SrPt3Ga2 [P6/mmm] / PBEsol / DOS within ~0.2 eV of EF: 0.260 states/eV per atom / modulus of rigidity (Hill average): 69.19 GPa / VRH-averaged elastic modulus E: 178.9 GPa / elastic tensor component C11: 229.4 GPa / elastic tensor component C12: 75.40 GPa / elastic tensor component C13: 104.9 GPa
BeZnSnPbBi₄ [I-4] / r²SCAN+SOC / DOS within ~0.2 eV of EF: 0.168 states/eV per atom
Ca₂Au [Cmce] / rMS-RPBEl / DOS within ~0.2 eV of EF: 0.761 states/eV per atom
Ca₃Pd₂Au [P4/mmm] / LDA / DOS within ~0.2 eV of EF: 0.406 states/eV per atom
ordered ScSe₀.₅S₀.₅ [R3m] / r²SCAN+rVV10 / DOS within ~0.2 eV of EF: 0.459 states/eV per atom / avg. Fermi velocity vF: 3.042 10⁵ m/s
CuAl2-type iron digermanide, -2.4% strain applied along the [001] axis / TM / DOS within ~0.2 eV of EF: 0.388 states/eV per atom / near-EF spin polarization: -3.55 % / highest spin magnetic moment among all atomic sites: 1.444 Bohr magnetons; vs experimental value: unstrained FeGe2 (tetragonal Al2Cu type, I4/mcm): ordered moment 1.2 μB (for Fe)
Nb2AlMo [P4/mmm] / r²SCAN / DOS within ~0.2 eV of EF: 0.691 states/eV per atom / avg. Fermi velocity vF: 3.477 10⁵ m/s / free-carrier plasma energy averaged over all directions: 4.110 eV / in-plane Drude plasma frequency: 4.437 eV / intraband plasma energy for polarisation parallel to the c axis: 3.362 eV / direction-averaged resistivity scaling figure of merit (ρ0λ): 12.36 10⁻¹⁶ Ω m²
MgY3O [Pm-3m] / r²SCAN+rVV10 / DOS within ~0.2 eV of EF: 0.469 states/eV per atom